DFT results

Si (001), d<sub>slab</sub> = 9.5 Å, hydrogen termination by HSE06@PBE → ionisation energy 5.47 eV
Al1 Ga1 N2 (11-20) (#156), film thickness 6.3 Å by GGA-PBEsol → ionisation energy 5.91 eV
Ga1 In1 O4 Zn1 (11-20) (#160), film thickness 6.6 Å by HSE06+D3(BJ) → ionisation energy 7.34 eV
Hg1 N2 Sn1 (11-20) (#156), film thickness 5.3 Å by GGA-PBEsol → ionisation energy 5.24 eV
Cr1 Cs1 Li1 O4 (110) (#216), film thickness 8.7 Å by PBE0 (remark: doubtful) → ionisation energy 7.82 eV
W2Mo2S5Se3, sheet by HSEsol (remark: doubtful) → ionisation energy 5.80 eV
Ag2 O3 (010) (#43), film thickness 6.4 Å by GGA-PBEsol → ionisation energy 6.63 eV
Ge1 N4 Si2 (010) (#11), film thickness 4.4 Å by GGA-PBE → ionisation energy 6.05 eV
Al4 As1 Sb3 (11-20) (#160), film thickness 6.4 Å by r²SCAN → ionisation energy 5.27 eV
Al1 As2 Ga2 Sb1 (11-20) (#156), film thickness 6.2 Å by LDA → ionisation energy 5.07 eV
Al5GaSe6, sheet by LDA (remark: doubtful) → ionisation energy 5.95 eV
Bi1 F4 Na1 (11-20) (#166), film thickness 6.0 Å by r²SCAN → ionisation energy 6.45 eV
As1 B1 (#156), nanosheet, 1-layer slab by rev-vdW-DF2 → ionisation energy 5.06 eV
Ge1 O4 Si1 (100) (#65), film thickness 6.1 Å by GGA-PBE → ionisation energy 8.16 eV
GaAlAsSb (Cm), (010) surface, 6.3 Å film by HSE06@PBE → ionisation energy 5.44 eV
monoclinic ZrO<sub>2</sub> (001) (#14), film thickness 10.6 Å by PBE0@PBE → ionisation energy 8.75 eV
Ge (001), d<sub>slab</sub> = 8.6 Å, hydrogen termination by HSE06 → ionisation energy 5.23 eV
As1 Be1 Li1 (001) (#129), film thickness 18.2 Å by PBEsol+D3(BJ) → ionisation energy 3.13 eV
cubic BN (110), film thickness 12.7 Å by PBE0@PBE → ionisation energy 7.96 eV
Pt3 Se5 Te1, nanosheet by GGA-PBEsol (remark: doubtful) → ionisation energy 5.37 eV
rhombohedral BiI3 (R-3), sheet, 1 layer by PBE+D3(BJ) → ionisation energy 6.45 eV [experiment: BiI3 (R-3): ionisation energy = 6 eV (film, ultraviolet photoelectron spectroscopy)]
scheelite-type BaWO<sub>4</sub> (001), film thickness 12.9 Å by HSE06@PBE → ionisation energy 8.14 eV
orthorhombic PbO, nanosheet, 1-layer slab by HSE06@PBE → ionisation energy 5.69 eV
alpha-GeSe (Pnma), sheet, 4 layers by vdW-DF-cx → ionisation energy 4.63 eV [experiment: GeSe (orthorhombic layered, Pnma): ionisation energy = 5.48 eV (XPS)]